{"compound": "Ge7S2Se2Te3", "space_group": "R-3m", "method": "DFT-PBEsol", "G_VRH [GPa]": 46.86, "E_VRH [GPa]": 112.5, "elastic stiffness constant C11 [GPa]": 120.8, "elastic stiffness constant C12 [GPa]": 28.00, "elastic stiffness constant C13 [GPa]": 41.35, "elastic stiffness constant C33 [GPa]": 101.3}
{"compound": "lithium cadmium titanium carbide Li2CdTi6C3", "space_group": "Cm", "method": "GAM", "density of electronic states g(E) within roughly 0.4 eV on either side of the Fermi level [states/eV per atom]": 0.711, "near-EF spin polarization [%]": -0.95, "largest single-site spin moment (m_max) [μB]": 0.043, "formation energy referenced to the R3m phases of LiTi2C and CdTi2C [meV atom⁻¹]": -17.75}
{"compound": "zirconium niobium tin germanide Zr4Nb4SnGe3", "space_group": "Amm2", "method": "rVV10", "density of electronic states g(E) within roughly 0.4 eV on either side of the Fermi level [states/eV per atom]": 0.561}
{"compound": "lead oxide PbO", "space_group": "Fm-3m", "system": "on the lattice of BaO", "method": "DFT-r2SCAN", "average nearest-neighbour interatomic distance [Å]": 2.772, "⟨dNN⟩ (Pb site, 6-fold coordination) [Å]": 2.772}
{"compound": "Cd3Zn3S2Te4", "space_group": "P3m1", "system": "+3.38% shear strain between [1-100] and [0001]", "method": "PET-OMAD-S (machine-learned potential)", "E_strained − E_unstrained [meV atom⁻¹]": 1.401, "shear component of the stress tensor [GPa]": 0.467}
{"compound": "SrNiSeO6", "space_group": "P312", "method": "DFT (LDA)", "elastic stiffness constant C13 [GPa]": 73.80, "elastic stiffness constant C33 [GPa]": 162.5, "elastic stiffness constant C44 [GPa]": 53.56, "ν_VRH": 0.296, "longitudinal acoustic velocity (polycrystalline average) [km/s]": 6.479, "polycrystalline transverse sound velocity [km/s]": 3.489}
{"compound": "lanthanum palladium germanide La2Pd2Ge", "space_group": "Immm", "method": "DFT-r2SCAN", "electron-phonon coupling parameter": 0.265, "electronic mean free path at room temperature [nm]": 8.236}
{"compound": "indium gallium aluminum antimonide InGa4AlSb6", "space_group": "P3m1", "system": "-4.5% uniaxial strain along [11-20]", "method": "SOGGA", "remark": "without LO-TO splitting", "ω_max(Γ) [cm^-1]": 329}
{"compound": "mercury magnesium sulfide HgMg3S4", "space_group": "P-4m2", "method": "DFT (LDA)", "ΔEf [eV/atom]": -1.21}
{"compound": "NaIrSSe", "space_group": "R3m", "method": "MS2", "remark": "doubtful: it includes the strain energy of another functional's geometry", "ΔEf [eV/atom]": -0.61}
{"compound": "Ge2PtS2Te", "space_group": "P3m1", "method": "HSEsol+SOC", "mean atomic volume [Å³/atom]": 19.2}
{"compound": "Lu2Sc4TaO12", "space_group": "P1", "method": "DFT-HSE06", "remark": "doubtful: the average over energy may be far from the value at the Fermi level itself, and can even change the other way", "density of electronic states g(E) within roughly 0.4 eV on either side of the Fermi level [states/eV per atom]": 0.263}
{"compound": "In4AlN2Sb3", "space_group": "R3m", "method": "DFT-r2SCAN", "lattice parameter a [Å]": 4.090, "lattice constant c [Å]": 52.26, "ρ_calc [g/cm3]": 5.787, "average nearest-neighbour interatomic distance [Å]": 2.368}
{"compound": "Au2ZnGeSe4", "space_group": "I-4", "method": "DFT-PBEsol", "ΔEf [eV/atom]": -0.18}
{"compound": "Zr-Mn-Fe-Rh compound Zr6MnFe2Rh3", "space_group": "Cmmm", "method": "DFT-PBEsol", "remark": "doubtful: it relaxed to a cell whose proportions differ from the given one's by over 8%", "magnetic moment per atom [μ_B/atom]": 0.12}
{"compound": "ScPtAl", "space_group": "P-62m", "method": "PET-MAD-S 1.6 (machine-learned potential)", "mean atomic volume [Å³/atom]": 17.5}
{"compound": "titanium tantalum oxide TiTaO4", "space_group": "I41md", "method": "DFT-r2SCAN", "lattice parameter a [Å]": 6.664, "lattice constant c [Å]": 6.123, "ρ_calc [g/cm3]": 7.153, "average nearest-neighbour interatomic distance [Å]": 1.970, "average distance from Ti to its 6 nearest neighbors [Å]": 2.049}
{"compound": "AsSb3STe5", "space_group": "R3m", "method": "rVV10", "remark": "doubtful: the gap is so narrow that the bands may be inverted", "electron effective mass m* [m_e]": 0.38}
{"compound": "PbHg2ZnTe4", "space_group": "P-4m2", "method": "DFT-HSE06", "mean atomic volume [Å³/atom]": 36.5}
{"compound": "La-Zn compound LaZn3", "space_group": "Pmmn", "method": "SOGGA", "mean atomic volume [Å³/atom]": 19.8}
{"compound": "K3Na6As2P", "space_group": "Immm", "method": "DFT-r2SCAN", "orientationally averaged electronic relative permittivity εr,∞": 6.224, "mean long-wavelength refractive index": 2.495}
{"compound": "yttrium scandium gallium nitride YSc2GaN4", "space_group": "Cmmm", "system": "-1.6% biaxial strain in the (001) plane", "method": "DFT-HSE06", "calculated VBM–CBM gap [eV]": 1.43}
{"compound": "mercury hafnium chloride HgHfCl6", "space_group": "R-3", "system": "+4.5% uniaxial strain along [0001]", "method": "r2SCAN+D3(BJ)-ATM", "mean atomic volume [Å³/atom]": 25.5}
{"compound": "Ta-Cu-Zn compound TaCuZn2", "space_group": "P4/mmm", "method": "HISS", "lowest zone-centre optic mode frequency (negative when imaginary) [cm^-1]": 117.8}
{"compound": "Sc2TeSe", "space_group": "R3m", "method": "RPA@r2SCAN", "ΔEf [eV/atom]": -1.52}
{"compound": "zirconium nitride Zr2N", "space_group": "I41/amd", "system": "+4.5% biaxial strain in the (001) plane", "method": "DFT-r2SCAN", "out-of-plane strain normal to (001) [%]": -3.690}
{"compound": "barium tantalum fluoride BaTa2F6", "space_group": "P-31m", "method": "DFT-r2SCAN", "calculated VBM–CBM gap [eV]": 0.42}
{"compound": "wurtzite InN", "system": "-1.6% uniaxial strain along [11-20]", "method": "PET-MAD-S 1.6 (machine-learned potential)", "mean atomic volume [Å³/atom]": 15.5, "measured": "unstrained InN (P63mc): volume 15.39 Å³/atom (diffraction)"}
{"compound": "magnesium cadmium zinc selenide Mg2CdZnSe4", "space_group": "Pmm2", "method": "r2SCAN+D3(BJ)-ATM", "electron effective mass m* [m_e]": 0.17}
{"compound": "Ir4S3OCl4", "space_group": "P3m1", "method": "rVV10", "calculated min. direct gap [eV]": 1.183}
{"compound": "indium gallium sulfide InGaS2", "space_group": "R3m", "method": "r2SCAN+D3(BJ)", "electron effective mass m* [m_e]": 0.20}
{"compound": "NiB", "space_group": "Cmcm", "system": "-4.5% uniaxial strain along [010], other dimensions held", "method": "DFT-r2SCAN", "average nearest-neighbour interatomic distance [Å]": 1.875, "minimum distance from B to its nearest neighbors [Å]": 1.759, "maximum first-shell B–neighbour separation r_max [Å]": 1.759}